First-principles data

We ran BEEF-vdW on HfSe<sub>2</sub>Br<sub>2</sub> in C2/m, No. 12 and found that its volume is 30 Å³/atom.
We ran PET-OMat-S (machine-learned potential) on TaTiSi in P-62m, No. 189 and found that its volume is 16 Å³/atom.
When Zn2CdS2Se in Cmc21 is calculated with PBEsol, the volume is 22 Å³/atom.
We ran MACE-MPA-0 (machine-learned potential) on ZrSi2-type hafnium digermanide (-4.5% biaxial strain in the (010) plane) and found that its volume is 17 Å³/atom. As measured, unstrained HfGe2 (Cmcm) has a volume of 18.03 Å³/atom (diffraction).
We ran rSCAN on NiRhAl<sub>2</sub> in Fm-3m, No. 225 and found that its volume is 13 Å³/atom.
When strontium aluminum niobate in P4/mmm, No. 123 is calculated with r²SCAN+rVV10, the volume is 12 Å³/atom.
We ran r²SCAN+D3(BJ)-ATM on oxygen in P4<sub>2</sub>/mnm, No. 136 and found that its volume is 18 Å³/atom.
We ran PBEsol on Sr<sub>2</sub>N<sub>2</sub>Cl in C2/c, No. 15 and found that its volume is 19 Å³/atom.